First-principles data

* SiI2F2 (P21/m): r²SCAN+D4 volume 33.8 Å³ per atom
* GdAuAl (Pnma, no. 62): r²SCAN volume 21.2 Å³ per atom
* Co₂HfSi (Pnma, no. 62): r²SCAN+rVV10 volume 13.1 Å³ per atom
* K2Au4S3 (I-42m): r²SCAN volume 26.9 Å³ per atom
* CaAl2S4 (I-4): HSEsol volume 22.4 Å³ per atom
* Cs₃CoCl₅ (I4/mcm, no. 140): r²SCAN+rVV10 volume 33.0 Å³ per atom [measured: volume 32.97 Å³/atom (diffraction)]
* PtIn₄ (P4/mmm, no. 123): r²SCAN volume 24.9 Å³ per atom
* Li₃Ti₄O₉ (Cm, no. 8): r²SCAN volume 10.0 Å³ per atom